crystal & symmetry & case & method & result & experiment \\
\hline
trigonal NiTc$_{2}$O$_{8}$ & P$\bar{3}$m1, no. 164 & - & r2SCAN+U+rVV10 & V/N 14.9 Å^3/atom & - \\
orthorhombic ScHf$_{2}$N & C222$_{1}$, no. 20 & (1 3 0)-oriented surface & r²SCAN & vacuum work function 3.44 eV & - \\
layered α-LiAlO$_{2}$ & - & - & HSE & total magnetic moment per atom 0.00 μB/atom & - \\
tetragonal Rb$_{2}$KMg$_{2}$F$_{7}$ & I4/mmm, no. 139 & - & r2SCAN+rVV10 & V/N 14.4 Å^3/atom & - \\
rock-salt BaO & Fm$\bar{3}$m, no. 225 & - & the study of doping limits (r2SCAN, against HSE06's band edges) & p-type doping limit above the VBM 0.30 eV; n-type doping limit below the conduction band minimum -0.73 eV & - \\
rhombohedral YBi$_{3}$S$_{6}$ & R$\bar{3}$m, no. 166 & - & r2SCAN+rVV10 & shear modulus of elasticity 20 GPa; Young's modulus 51 GPa & - \\
monoclinic CuMgBeAlS$_{4}$ & Pc, no. 7 & - & DD-RSH-CAM with spin-orbit coupling & calculated band-gap energy 5.03 eV & - \\
CsSb4O6I & P6/mmm & - & r²SCAN & V/N 24.2 Å^3/atom & - \\
CsRb2Cu3V2O8 & R-3m & - & r²SCAN & V/N 18.1 Å^3/atom & - \\
CoNi3Si6P2 & R-3m & - & r²SCAN & E$_{form}$ -0.27 eV per atom & - \\
Be2GeSiN4 & I-42m & - & evGW0 from r2SCAN & lowest direct quasiparticle bandgap at the evGW₀ level 5.37 eV & - \\
tetragonal TcAl$_{2}$ & I4/mmm, no. 139 & - & r²SCAN & root-mean-square Fermi speed ⟨v_F²⟩^(1/2) 3.32 10⁵ m/s; Drude plasma frequency for E ∥ a 3.55 eV; intraband plasma frequency for b-axis polarisation 3.55 eV; plasma frequency along the c axis 3.84 eV & - \\
rhombohedral Ba$_{3}$Ir$_{2}$O$_{9}$ & R$\bar{3}$c, no. 167 & - & r2SCAN+rVV10 & total magnetic moment per atom 0.00 μB/atom & - \\
orthorhombic Bi$_{2}$Se$_{3}$ & Cmcm, no. 63 & - & r2SCAN+rVV10 & E$_{form}$ -0.41 eV per atom & Bi2Se3 (R-3m): formation enthalpy -139.6 kJ/mol (powder, 298 K, EMF of concentration cells) \\
hexagonal CaAu$_{5}$ & P6/mmm, no. 191 & neutral Au vacancy (V$_{Au}$) & r2SCAN with the RPA's correction & vacancy formation energy for the most electronegative species with RPA correction 0.90 eV & - \\
hexagonal NaTaO$_{2}$ & P6$_{3}$/mmc, no. 194 & - & r²SCAN & V/N 10.8 Å^3/atom & - \\
trigonal Na$_{2}$SrO$_{2}$ & P$\bar{3}$m1, no. 164 & elements: metals & r²SCAN & formation energy of the most stable exchange antisite pair 1.22 eV & - \\
Si2C & P42/ncm & - & HSE & calculated E$_{g}$^dir 2.31 eV & - \\
hexagonal Hf$_{7}$N & P6$_{3}$/mmc, no. 194 & (11$\bar{2}$0)-oriented surface & GGA-PBEsol & E$_{surf}$ 2.12 J/m² & - \\
monoclinic NaCaScWO$_{6}$ & P2$_{1}$, no. 4 & - & r2SCAN+U & E$_{form}$ -2.98 eV per atom & - \\
orthorhombic Mg$_{9}$MnO$_{10}$ & Cmmm, no. 65 & - & r2SCAN+U & bulk modulus K 165 GPa & - \\
orthorhombic LaVO$_{3}$ & Pnma, no. 62 & (0 0 1)-oriented surface & r²SCAN & E$_{surf}$ 1.43 J/m² & - \\
orthorhombic Y$_{2}$Mo$_{3}$O$_{12}$ & Pbcn, no. 60 & - & HSE & calculated E$_{g}$^dir 5.53 eV; calculated fundamental gap including spin–orbit effects 5.47 eV & Y2Mo3O12 (phase not stated): optical gap 4.1 eV (undoped, sol-gel sample, absorbs water, optical absorption) \\
rhombohedral Li$_{2}$Fe$_{3}$Ni$_{18}$B$_{6}$ & R$\bar{3}$m, no. 166 & - & r²SCAN & maximum magnetic moment on an individual atom 3.11 Bohr magnetons; magnetisation μ$_{0M}$ 0.52 T; magnitude of the spin polarisation P at the Fermi energy 23 %; lowest energy among non-FM spin configurations, referenced to FM 32 meV per magnetic atom & - \\